Comparing methods with experiment: volume

C5H11NO (P21/c). Measurements give 8.53 Å³/atom (150 K, diffraction). Calculations give 7.93 Å³/atom with r²SCAN+rVV10.

Tm2(C2O4)3·6H2O (P-1). Measurements give 10.06 Å³/atom (295 K, diffraction). Calculations give 9.36 Å³/atom with r²SCAN+rVV10.

C2O2Cl4 (P21/c). In the lab it is 20.43 Å³/atom (diffraction). Calculations give 19.81 Å³/atom with r²SCAN+rVV10.

C11H8N4 (P21/m). Measurements give 10.39 Å³/atom (293 K, diffraction). Calculations give 9.54 Å³/atom with r²SCAN+rVV10.

LaZn3As3 (Pnma). In the lab it is 21.41 Å³/atom (296 K, diffraction). Calculations give 20.82 Å³/atom with HSEsol, 21.36 Å³/atom with DFT-r2SCAN and 21.05 Å³/atom with r²SCAN+rVV10.

C6H6N2O2 (Pna21). In the lab it is 9.22 Å³/atom (100 K, diffraction). Calculations give 9.114 Å³/atom with r²SCAN+D3(BJ)-ATM, 9.003 Å³/atom with PET-OMat-S+D3(BJ) (machine-learned potential) and 9.128 Å³/atom with rVV10.

TbRhIn (P-62m). Measurements give 21.02 Å³/atom (diffraction). Calculations give 21.13 Å³/atom with DFT-r2SCAN and 21.59 Å³/atom with DFT-PBE.

C3H8N2O6Zn (P212121). Measurements give 10.02 Å³/atom (120 K, diffraction). Calculations give 9.85 Å³/atom with r²SCAN+rVV10.